DFT-PBEsol run on magnesite (magnesium carbonate), +1% (0001) biaxial strain finished: lattice parameter along the a axis = 4.695 Å, cell parameter along the c axis = 14.77 Å, theoretical density = 2.980 g/cm3, average nearest-neighbor distance ⟨d_NN⟩ = 1.458 Å, minimum first-shell distance around C = 1.294 Å, first-shell C bond distance (max.) = 1.294 Å [measured: unstrained MgCO3 (magnesite, R-3c): a = 4.637, c = 15.023 Å (single crystal, hydrothermal synthetic crystal), density 3 g/cm³ (288 to 293 K)]
DFT-PBEsol run on hexagonal-diamond germanium in P6_3/mmc, at a pressure of 3 GPa finished: lattice parameter along the a axis = 3.942 Å, cell parameter along the c axis = 6.499 Å, theoretical density = 5.516 g/cm3, average nearest-neighbor distance ⟨d_NN⟩ = 2.418 Å, minimum first-shell distance around Ge = 2.418 Å, first-shell Ge bond distance (max.) = 2.432 Å [measured: Ge (P63/mmc): a = 3.986, c = 6.577 Å (nanostructure, synchrotron X-ray diffraction); Ge (α, Fd-3m) at ambient pressure: density 5.32 g/cm³]
DFT-PBEsol run on L12 TiIr3 in Pm-3m finished: lattice parameter along the a axis = 3.834 Å, theoretical density = 18.39 g/cm3, average nearest-neighbor distance ⟨d_NN⟩ = 2.711 Å [measured: a = 3.847 Å (L1_2)]
DFT-PBEsol run on C54 titanium disilicide, at a pressure of 2 GPa finished: lattice parameter along the a axis = 4.737 Å, b-axis lattice constant = 8.137 Å, cell parameter along the c axis = 8.477 Å, theoretical density = 4.230 g/cm3, average nearest-neighbor distance ⟨d_NN⟩ = 2.514 Å, minimum first-shell distance around Ti = 2.527 Å [measured: TiSi2 (Fddd): a = 4.8, b = 8.268, c = 8.552 Å (diffraction, on the paper's own axes); TiSi2 (Fddd) at ambient pressure: density 4 g/cm³ (300 K)]
DFT-PBEsol run on face-centered cubic strontium finished: lattice parameter along the a axis = 5.918 Å, theoretical density = 2.808 g/cm3, average nearest-neighbor distance ⟨d_NN⟩ = 4.185 Å, average distance between Sr and its 12 nearest neighbours = 4.185 Å [measured: a = 6.07 Å (fcc, 298 K), density 2.58 g/cm³ (fcc, 298 K, uncertain)]
DFT-PBEsol run on α-tin finished: lattice parameter along the a axis = 6.542 Å, theoretical density = 5.633 g/cm3, average nearest-neighbor distance ⟨d_NN⟩ = 2.833 Å, minimum first-shell distance around Sn = 2.833 Å, first-shell Sn bond distance (max.) = 2.833 Å [measured: a = 6.49 Å (grey, 293 K), density 5.77 g/cm³ (α (gray), 293 K)]
DFT (r2SCAN) run on hexagonal LaAuGe in P6_3mc, -0.75% (0001) biaxial strain finished: lattice parameter along the a axis = 4.457 Å, cell parameter along the c axis = 8.307 Å, theoretical density = 9.495 g/cm3, average nearest-neighbor distance ⟨d_NN⟩ = 2.793 Å, minimum first-shell distance around Au = 2.585 Å, first-shell Au bond distance (max.) = 2.585 Å [measured: unstrained LaAuGe (P63mc): a = 4.462, c = 8.161 Å (diffraction)]
DFT-PBEsol run on antiperovskite Sc3InC finished: lattice parameter along the a axis = 4.506 Å, theoretical density = 4.751 g/cm3, average nearest-neighbor distance ⟨d_NN⟩ = 2.439 Å, average distance between In and its 12 nearest neighbours = 3.186 Å [measured: a = 4.54 Å (powder)]
DFT-PBEsol run on rhombohedral lithium nitrate in R-3c, +0.8% (0001) biaxial strain finished: lattice parameter along the a axis = 4.726 Å, cell parameter along the c axis = 14.84 Å, theoretical density = 2.394 g/cm3, average nearest-neighbor distance ⟨d_NN⟩ = 1.438 Å, minimum first-shell distance around O = 1.261 Å, first-shell O bond distance (max.) = 1.261 Å [measured: unstrained LiNO3 (R-3c): a = 4.692, c = 15.22 Å, density 2.38 g/cm³ (given as specific gravity)]
DFT (r2SCAN) run on rock salt cadmium(II) oxide finished: lattice parameter along the a axis = 4.724 Å, theoretical density = 8.088 g/cm3, average nearest-neighbor distance ⟨d_NN⟩ = 2.362 Å [measured: a = 4.689 Å (cubic, 300 K), density 8.15 g/cm³ (rock-salt)]
DFT-PBEsol run on tetragonal yttrium dicarbide, uniaxial [001] strain of -1% finished: lattice parameter along the a axis = 3.628 Å, cell parameter along the c axis = 6.087 Å, theoretical density = 4.681 g/cm3, average nearest-neighbor distance ⟨d_NN⟩ = 1.663 Å, minimum first-shell distance around C = 1.297 Å, first-shell C bond distance (max.) = 1.297 Å [measured: unstrained YC2 (tetragonal, CaC2 type, I4/mmm): a = 3.66, c = 6.169 Å; unstrained YC2 (tetragonal, I4/mmm): density 4.53 g/cm³]
DFT (r2SCAN) run on 3C-silicon carbide in F-43m finished: lattice parameter along the a axis = 4.355 Å, theoretical density = 3.224 g/cm3, average nearest-neighbor distance ⟨d_NN⟩ = 1.886 Å, min. NN distance for Si = 1.886 Å [measured: a = 4.36 Å (3C, 300 K), density 3.217 g/cm³ (β, zincblende, x-ray)]
DFT-PBEsol run on ZnTe in F-43m, +2% uniaxial strain along [111] finished: lattice parameter along the a axis = 6.090 Å, theoretical density = 5.676 g/cm3, average nearest-neighbor distance ⟨d_NN⟩ = 2.633 Å, minimum first-shell distance around Te = 2.633 Å, first-shell Te bond distance (max.) = 2.652 Å [measured: unstrained ZnTe (F-43m): a = 6.101 Å (powder, X-ray diffraction), density 5.51 g/cm³ (300 K)]
DFT-PBEsol run on tetragonal RuNiSi2 in P4/mmm finished: lattice parameter along the a axis = 2.908 Å, cell parameter along the c axis = 5.526 Å, theoretical density = 7.671 g/cm3, average nearest-neighbor distance ⟨d_NN⟩ = 2.455 Å
rev-vdW-DF2 run on rhombohedral carbon in R-3m finished: lattice parameter along the a axis = 2.465 Å, cell parameter along the c axis = 20.43 Å, theoretical density = 2.227 g/cm3, average nearest-neighbor distance ⟨d_NN⟩ = 1.423 Å, minimum first-shell distance around C = 1.423 Å, first-shell C bond distance (max.) = 1.423 Å [measured: C (phase not stated): density 2.25 g/cm³ (black form)]
DFT-PBEsol run on galena (lead(II) sulfide) in Fm-3m, initial structure: rock salt finished: lattice parameter along the a axis = 5.898 Å, theoretical density = 7.747 g/cm3, average nearest-neighbor distance ⟨d_NN⟩ = 2.949 Å, min. NN distance for Pb = 2.949 Å [measured: a = 5.93 Å (powder X-ray diffraction), density 7.59 g/cm³ (cubic, 293 K)]